With DFT (PBEsol), we obtain for CaMoO<sub>4</sub> [#63] a computed band gap E<sub>g</sub> of 3.73 eV. In the lab, CaMoO4 (I41/a) shows a band gap of 3.87 eV (powder, optical band gap). Calculations on CaO<sub>6</sub>Ta<sub>2</sub> [#123] with HSE06 hybrid DFT yield a computed band gap E<sub>g</sub> of 3.60 eV. Experiment gives CaO6Ta2 (phase not stated) a band gap of 4.0 eV. With HSE06 hybrid DFT, we obtain for HfNb2VN4 [P3m1] a computed band gap E<sub>g</sub> of 0.00 eV. Calculations on O<sub>4</sub>WZn [#88] with DD-RSH-CAM yield a computed band gap E<sub>g</sub> of 4.67 eV. With HSEsol, we obtain for LaNi<sub>2</sub>Y [#6] a computed band gap E<sub>g</sub> of 0.00 eV. With M06-SX, we obtain for AgBaFSe [#129] a computed band gap E<sub>g</sub> of 2.40 eV. Calculations on Bi<sub>2</sub>O<sub>7</sub>Sn<sub>2</sub> [#12] (12 GPa) with r²SCAN+D3(BJ) yield a computed band gap E<sub>g</sub> of 2.18 eV. Experimentally, Bi2O7Sn2 (phase not stated) at ambient pressure has an optical gap of 2.79 eV (powder, direct-transition Tauc plot, UV-vis diffuse reflectance). Calculations on C<sub>2</sub>GeSi [#160] (20 GPa) with HSE12s yield a computed band gap E<sub>g</sub> of 0.84 eV. With DFT (PBEsol), we obtain for Y2VCu3 [R-3m] (on the lattice of Y2VIr3) a computed band gap E<sub>g</sub> of 0.00 eV. With DFT (PBEsol), we obtain for HgMg<sub>2</sub>Se<sub>5</sub>Zn<sub>2</sub> [#119] (0.5 GPa) a computed band gap E<sub>g</sub> of 0.91 eV. With DFT-LDA, we obtain for CrF<sub>6</sub>GeIn [#143] (+1.5% axial strain in the [11-20] direction) a computed band gap E<sub>g</sub> of 1.59 eV. With DFT-LDA, we obtain for Cd<sub>2</sub>O<sub>4</sub>Sn [#55] a computed band gap E<sub>g</sub> of 0.50 eV.